{"compound": "double perovskite LiLa2TaO6", "system": "at 3 GPa", "method": "DFT-HSE06", "mean electron effective mass [m_e]": 1.02}
{"compound": "TiNiPtCu", "space_group": "Pmmm", "system": "at 6 GPa", "method": "DFT-r2SCAN", "density of states within about 0.2 eV of the Fermi level [states/eV per atom]": 0.973, "mean Fermi velocity [10⁵ m/s]": 2.270}
{"compound": "D019 Ti3In", "space_group": "P63/mmc", "system": "biaxial ε∥ = -1%, (0001) plane", "lab value": "unstrained Ti3In (D0_19 (Ni3Sn type), P63/mmc): a = 5.89 Å (298 K, X-ray diffraction)", "method": "DFT-r2SCAN", "lattice constant a [Å]": 5.844, "lattice constant c [Å]": 4.802, "density [g/cm³]": 6.044, "mean distance to the nearest neighbour [Å]": 2.913, "shortest distance from Ti to its first shell of neighbours [Å]": 2.910, "longest distance from Ti to its first shell of neighbours [Å]": 2.938}
{"compound": "Pd3Co2", "space_group": "Cmmm", "system": "spins parallel", "method": "DFT-PBEsol", "volume [Å³/atom]": 13.1}
{"compound": "V2TiReS8", "space_group": "Pm", "method": "DFT-r2SCAN", "remark": "doubtful: it includes the strain energy of another functional's geometry", "energy relative to the Pmm2 order with 57% unlike pairs [meV/atom]": 11.78}
{"compound": "CuO", "space_group": "P42/mmc", "method": "DFT-r2SCAN", "density of states within about 0.2 eV of the Fermi level [states/eV per atom]": 0.538, "mean Fermi velocity [10⁵ m/s]": 3.070}
{"compound": "Au3Bi", "space_group": "Pmmn", "method": "DFT-r2SCAN", "theoretical band gap [eV]": 0.00}
{"compound": "Se", "space_group": "C2/m", "lab value": "Se (hexagonal, P3121): band gap 1.74 eV (300 K)", "method": "HSE06+D3(BJ)", "theoretical band gap [eV]": 0.00}
{"compound": "BiSbTe2Se2", "space_group": "Cm", "system": "at 0.5 GPa", "method": "DFT-r2SCAN", "volume [Å³/atom]": 33.4}
{"compound": "MnRuNi2Al4", "space_group": "P4/mmm", "method": "DFT-HSE06", "remark": "doubtful: it includes the strain energy of another functional's geometry", "formation energy [eV/atom]": -0.60}
{"compound": "Ti4TaAl5", "space_group": "P4/mmm", "system": "biaxial ε∥ = +0.8%, (001) plane", "method": "DFT-r2SCAN", "density of states within about 0.2 eV of the Fermi level [states/eV per atom]": 0.725, "energy relative to the unstrained cell [meV/atom]": 1.204, "mean in-plane stress, positive in tension [GPa]": 1.776}
{"compound": "RhPt3", "space_group": "Pm-3m", "method": "vdW-DF-cx", "volume [Å³/atom]": 14.8}
{"compound": "Sr2LuSbO6", "space_group": "C2/m", "method": "MACE-MPA-0 (machine-learned potential)", "volume [Å³/atom]": 14.0}
{"compound": "RuIn3", "space_group": "P42/mnm", "method": "MVS", "theoretical smallest direct gap [eV]": 0.733}
{"compound": "CS2", "space_group": "Cmce", "system": "+1.5% biaxial strain in the (010) plane", "method": "DFT (LDA)", "remark": "doubtful: it relaxed to a cell whose proportions differ from the given one's by over 8%", "theoretical band gap [eV]": 2.52}
{"compound": "URhIn", "space_group": "P-62m", "method": "HSE12", "density of states within about 0.2 eV of the Fermi level [states/eV per atom]": 0.538, "spin polarisation near the Fermi level [%]": 2.66, "largest spin moment on one atom [μB]": 2.072}
{"compound": "Ca2MgTl4Al2", "space_group": "P-1", "system": "P-1 order with 67% unlike pairs", "method": "DFT-PBEsol", "volume [Å³/atom]": 24.7}
{"compound": "C15 TaV2", "space_group": "Fd-3m", "method": "DFT-PBEsol", "formation energy [eV/atom]": -0.11}
{"compound": "CrMoO6", "space_group": "P4/mmm", "method": "SevenNet-l3i5 (machine-learned potential)", "remark": "without LO-TO splitting", "highest zone-center phonon frequency [cm-1]": 702}
{"compound": "K2SrPbI6", "space_group": "Fm-3m", "system": "cell parameters taken from K2CaPbI6", "method": "DFT-PBEsol", "remark": "doubtful", "mean electron effective mass [m_e]": 0.41}
{"compound": "In7NAs6", "space_group": "R3m", "system": "biaxial ε∥ = +0.8%, (0001) plane", "method": "MACE-MPA-0 (machine-learned potential)", "energy relative to the unstrained cell [meV/atom]": 1.174, "mean in-plane stress, positive in tension [GPa]": 0.843}
{"compound": "MgZn5Se6", "space_group": "P-62m", "method": "DFT-r2SCAN", "formation energy [eV/atom]": -0.77}
{"compound": "Cu2CdSnSe3Te", "space_group": "Amm2", "method": "DFT-r2SCAN", "volume [Å³/atom]": 26.0}
{"compound": "Mo4GaTe4Se4", "space_group": "F-43m", "system": "biaxial ε∥ = -0.75%, (001) plane", "lab value": "unstrained Mo4GaTe4Se4 (F-43m): volume 23.03 Å³/atom (diffraction)", "method": "DFT-PBEsol", "volume [Å³/atom]": 22.7}